{"formula": "NaNGeO", "sg": "R3m, #160", "xc": "DFT (PBEsol)", "volume [Å³ per atom]": 17.5}
{"formula": "rock-salt SrTe", "sg": "Fm-3m", "case": "+2.4% biaxial strain in the (110) plane", "xc": "WC", "hole mass (harmonic mean over directions) [m_e]": 0.332}
{"formula": "AlBN₂", "sg": "P4̄m2, #115", "case": "under biaxial strain of +3% in the (001) plane", "xc": "DFT (PBEsol)", "elastic constant C33 [GPa]": 426.3, "elastic constant C44 [GPa]": 204.5, "energy relative to the unstrained cell [meV/atom]": 20.45, "mean in-plane stress, positive in tension [GPa]": 13.00, "Poisson's ratio (Hill average)": 0.207, "longitudinal speed of sound in a polycrystal [km/s]": 11.83}
{"formula": "LiZnF3", "sg": "Pm-3m", "xc": "DFT (PBEsol)", "lowest optical phonon at the zone centre (negative if imaginary) [cm⁻¹]": -231.6}
{"formula": "hafnon (HfSiO₄)", "case": "at p = 12 GPa", "xc": "WC", "remark": "doubtful", "mean electron mass [electron masses]": 2.53}
{"formula": "zinc-blende BAs", "case": "under biaxial strain of -1.5% in the (001) plane", "measured": "unstrained BAs (F-43m): density = 5.22 g/cm³", "xc": "DFT (PBEsol)", "density [g/cm³]": 5.350, "mean distance to the nearest neighbour [Å]": 2.052, "shortest distance from As to its first shell of neighbours [Å]": 2.052, "longest distance from As to its first shell of neighbours [Å]": 2.052, "strain normal to the (001) plane [%]": 0.789}
{"formula": "D022 NbAl₃", "xc": "TPSS", "remark": "doubtful: it includes the strain energy of another functional's geometry", "energy of formation [eV per atom]": -0.44}
{"formula": "KF", "sg": "Fm3̄m, #225", "measured": "Poisson's ratio = 0.274 (298 K), longitudinal speed of sound = 4.641 km/s (298 K), transverse speed of sound = 2.55 km/s (rock salt, polycrystal), Debye temperature = 335 K (from measurements near half the Debye temperature)", "xc": "DFT-LDA", "Poisson's ratio (Hill average)": 0.293, "longitudinal speed of sound in a polycrystal [km/s]": 5.099, "transverse speed of sound in a polycrystal [km/s]": 2.757, "elastic Debye temperature [K]": 354.3}
{"formula": "Ti₂WAl₅", "sg": "P4/mmm, #123", "xc": "RPBE", "energy of formation [eV per atom]": -0.27}
{"formula": "YSeH", "sg": "P6̄m2, #187", "case": "+2.4% uniaxial deformation along [112̄0]", "xc": "DFT (PBEsol)", "longitudinal speed of sound in a polycrystal [km/s]": 5.516, "transverse speed of sound in a polycrystal [km/s]": 3.424, "elastic Debye temperature [K]": 444.0}
{"formula": "monoclinic ZrO₂", "sg": "P2₁/c, #14", "case": "at p = 3 GPa", "xc": "TASK", "mean electron mass [electron masses]": 1.38}
{"formula": "gamma-TiAl", "sg": "P4/mmm, #123", "case": "under biaxial strain of -1.5% in the (001) plane", "xc": "PET-MAD-S 1.6 (machine-learned potential)", "volume [Å³ per atom]": 15.9}
{"formula": "V", "sg": "Im-3m", "measured": "resistivity = 20 μΩ cm (bcc, 298 K)", "xc": "r2SCAN meta-GGA", "remark": "doubtful", "resistivity at 300 K [μΩ cm]": 33.0}
{"formula": "CaPd₂Si₂", "sg": "I4/mmm, #139", "case": "in the unit cell of CaPd₂As₂", "xc": "r2SCAN meta-GGA", "mean distance to the nearest neighbour [Å]": 2.665, "mean distance from the Si site to its 5 nearest neighbours [Å]": 2.515}
{"formula": "Ge3C", "sg": "P-4m2", "xc": "DFT (PBEsol)", "bulk modulus [GPa]": 102}
{"formula": "PtIn₂", "sg": "Fm3̄m, #225", "xc": "PET-OMAD-S (machine-learned potential)", "bulk modulus [GPa]": 99}